r2SCAN gives a neutral missing Al atom in TaCu2Al [P4mm, tetragonal] (supercell of 32 atoms) a density of states within about 0.4 eV of the Fermi level of 0.446 states/eV per atom.

BEEF-vdW gives the (010) surface of LaAuZn2Si [Imm2] (12.7 Å film) a density of states within about 0.2 eV of the Fermi level of 0.444 states/eV per atom.

HSE06 gives V3AgS6(11-20) [R-3, rhombohedral] (film thickness 8.2 Å) (remark: doubtful) an electron affinity of 5.51 eV.

BEEF-vdW gives a neutral missing Au atom (next to 3 In and 6 Sc) in ScAuIn [P-62m, hexagonal] (supercell of 27 atoms) a density of states within about 0.4 eV of the Fermi level of 0.532 states/eV per atom.

r2SCAN predicts that Cl substituting for S in Be2STe [I-42d, tetragonal] (site fraction 1/8) has a lattice constant a of 5.285 Å, a lattice constant c of 10.55 Å, a mean distance from the doped site to its 4 nearest neighbours of 2.407 Å and a change in volume per atom of 0.978 %.

LDA gives In2GaAlO6 [R-3, rhombohedral] a mean electron mass of 0.23 m_e.

r2SCAN predicts that the (11-20) surface of Rh3Cu [R-3m] (8.0 Å film) has a calculated band gap of 0.00 eV.

r²SCAN+D4 predicts that neutral S on the P site in a sheet of AlPSiS (supercell size: 48 atoms, reference: pure elements) has a defect formation energy of 0.32 eV.

HSE06 predicts that AgGaS2 [Pna21] has a calculated widest gap near the Fermi level of 2.369 eV and a calculated gap between filled and empty levels of 2.369 eV. In experiments on AgGaS2 (Pna21), the band gap is 2.7 eV (nanostructure, 295 K, optical absorption).

r2SCAN predicts that Ba2N2Cl [C2/c, monoclinic] has a density of 4.755 g/cm³, a mean distance to the nearest neighbour of 2.187 Å, a lattice constant a of 15.56 Å, a lattice constant b of 4.331 Å, a lattice constant c of 7.154 Å and a β of the conventional cell of 101.6 °.

HSE06 gives KAs(001) [P212121, orthorhombic] (film thickness 11.5 Å) an ionization energy of 2.22 eV.

r2SCAN predicts that the neutral Ba self-interstitial in BaCu3S3 [R-3, rhombohedral] (supercell of 28 atoms) has a largest shift of a host atom of 0.052 Å.